When Rb1 Se6 Te2 (R-3m, no. 166) is calculated with DFT (LDA), the density of states within about 0.4 eV of the Fermi energy is 0.549 states/eV per atom.
We ran DFT-PBE on O4 Ti1 W1 (Cmmm, no. 65) (+1% strain applied along the [001] axis) and found that its density of states within about 0.2 eV of the Fermi energy is 0.603 states/eV per atom, its total energy per atom referenced to zero strain is 0.921 meV atom⁻¹ and its uniaxial stress (tension positive) is 2.656 GPa.
When ordered CdSe0.4Te0.6 (R3m, no. 160) is calculated with bond-order (force field), the cell volume per atom is 31 Å³/atom.
We ran DFT-PBE on In2ScN3 (Cmc21) (remark: doubtful) and found that its harmonic mean of the directional hole effective masses is 4.059 m_0.
When Al1 P1 (P-6m2, no. 187) is calculated with GFN1-xTB (tight binding), the cell volume per atom is 18 Å³/atom.
We ran PBE0 on Cu1 Na1 S4 Y2 (Cmcm, no. 63) (-0.75% strain applied along the [001] axis) and found that its computed electronic band gap is 2.5 eV.
We ran DFT (LDA) on Au1 O2 Sb1 (R-3m, no. 166) (pressurized to 10 GPa) and found that its computed electronic band gap is 0.0 eV.
Measurements on HfO2 (monoclinic, P21/c) find a smallest direct gap of 5.61 eV (powder, 300 K, diffuse reflectance). When HfO2 (P42/nmc) is calculated with DFT-PBE, the computed minimum direct band gap is 4.879 eV.
Experimentally, C2 Na2 Pd1 (P-3m1) at ambient pressure has a smallest direct gap of 2.09 eV (powder, diffuse reflectance). We ran DFT-PBEsol on C2 Na2 Pd1 (P-3m1, no. 164) (pressurized to 10 GPa) and found that its computed electronic band gap is 0.4 eV.
We ran DFT-PBE on Fe1 Pd1 Zr1 (Imma, no. 74) and found that its magnetic moment is 0.5 Bohr magnetons per atom.
When CdMnO2 (R3m) is calculated with MACE-MPA-0 (machine-learned potential) (remark: not the ground state), the bulk modulus is 91 GPa.
When Co2 Si2 Zr1 (I4/mmm, no. 139) (biaxially strained by +1% in the (001) plane) is calculated with SevenNet-l3i5 (machine-learned potential), the total energy per atom referenced to zero strain is 1.994 meV atom⁻¹ and the mean in-plane stress (negative in compression) is 2.344 GPa.
When Al2 As2 In1 P1 (I-4m2, no. 119) (pressurized to 2 GPa) is calculated with LDA (VWN), the electron band mass is 0.11 m_0.
We ran DFT-PBEsol on ordered CsO3I0.5Br0.5 (Cm, no. 8) and found that its a is 6.542 angstrom, its b lattice parameter is 6.456 angstrom, its c is 9.282 angstrom, its theoretical density is 4.818 g/cm³ and its angle between the a and c axes of the conventional cell is 91.12 deg.
When S2 Sn1 (Fm-3m, no. 225) is calculated with PET-OMat-S (machine-learned potential), the cell volume per atom is 23 Å³/atom.
We ran PET-OMat-S (machine-learned potential) on Ge3 Pd6 Si3 Zr1 (P-6m2, no. 187) and found that its cell volume per atom is 16 Å³/atom.